According to r2SCAN, a copper-for-zinc substitution (Cu_Zn) in HgZnSSe (#156) (substitution level 1/9) has an a of 4.070 Å, a lattice constant c of 6.746 Å, an average distance from the impurity site to the 4 nearest atoms of 2.391 Å and a ΔV/V (per-atom volumes) of -0.728 %.
At the PBEsol level, In2Ga2P3As (#160) shows an a of 4.032 Å and a lattice constant c of 39.78 Å.
At the PBE level, Zn substituting for Ga in AuGaO2 (P63/mmc) (12.5% Zn) shows an a of 3.063 Å, a lattice constant c of 12.35 Å, an average distance from the impurity site to the 6 nearest atoms of 2.101 Å and a ΔV/V (per-atom volumes) of 0.015 %.
According to PBE, LiDyS2 (#166) has an a of 3.911 Å, a lattice constant c of 18.51 Å, a density ρ of 4.745 g cm⁻³, an average nearest-neighbor distance ⟨dNN⟩ of 2.733 Å and a minimum nearest-neighbour distance of 2.732 Å. When LiDyS2 (R-3m) is measured, a = 3.897, c = 18.47 Å.
At the PBE+D3(BJ) level, La substituting for Hf (site 2 of 2) in Hf2ZrTaSe8 (P2/m) (1 in 4) shows an a of 6.460 Å, a unit-cell parameter b of 3.724 Å, a lattice constant c of 12.04 Å, an average distance from the impurity site to the 6 nearest atoms of 2.863 Å and a ΔV/V (per-atom volumes) of 3.851 %.
At the PBE+D3(BJ) level, AlBNAs (#187) shows an a of 3.256 Å, a lattice constant c of 6.527 Å, a density ρ of 3.510 g cm⁻³, an average nearest-neighbor distance ⟨dNN⟩ of 1.880 Å and an As–neighbour distance averaged over the 3 closest atoms of 1.880 Å.
At the r2SCAN level, TaNb5N6 (#8) shows an a of 12.30 Å, a unit-cell parameter b of 2.966 Å and a lattice constant c of 7.591 Å.
According to r2SCAN, SiGe (#51) has an a of 3.920 Å, a unit-cell parameter b of 3.925 Å and a lattice constant c of 5.546 Å.
At the PBE level, AlNi (#166) shows an a of 2.728 Å, a lattice constant c of 11.73 Å, a density ρ of 5.646 g cm⁻³, an average nearest-neighbor distance ⟨dNN⟩ of 2.511 Å and a Ni–neighbour distance averaged over the 12 closest atoms of 2.619 Å. Experiment gives AlNi (Pm-3m) a density of 5.86 g/cm³.
According to PBE+D3(BJ), Re substituting for W (site 1 of 2) in MoW3S8 (Imm2) (1 in 6) has an a of 3.149 Å, a unit-cell parameter b of 24.24 Å, a lattice constant c of 5.453 Å, an average distance from the impurity site to the 6 nearest atoms of 2.395 Å and a ΔV/V (per-atom volumes) of -0.354 %.
According to PBE, Pb4SnS5 (#166) has an a of 4.226 Å and a lattice constant c of 51.76 Å.
At the PBEsol level, a silicon-for-antimony substitution (Si_Sb) in InBNSb (#156) (1 in every 9, with -1.2% equibiaxial strain parallel to (0001) in the ordered crystal's frame) shows an a of 3.555 Å, a lattice constant c of 6.098 Å, an average distance from the impurity site to the 3 nearest atoms of 2.069 Å and a ΔV/V (per-atom volumes) of -0.680 %.